Simulation summary

[DFT (PBE)] SnTiO3 [R-3]: density = 4.173 g/cm³, mean distance to the nearest neighbour = 1.967 Å, lattice constant a = 5.140 Å, lattice constant c = 22.39 Å, mean distance from the Sn site to its 6 nearest neighbours = 2.824 Å [experiment: a = 5.075 Å (powder X-ray diffraction)]
[rev-vdW-DF2] trigonal PbSiCSn [P3m1]: volume = 20.6 Å³/atom
[GFN1-xTB (tight binding)] monoclinic In2Ga2N3As [Pm], uniaxial [100] strain of -0.75%: energy relative to the unstrained cell = 0.279 meV/atom, uniaxial stress, positive in tension = -0.736 GPa
[MACE-MPA-0 (machine-learned potential)] GeHf2O6 [C2]: volume = 20.5 Å³/atom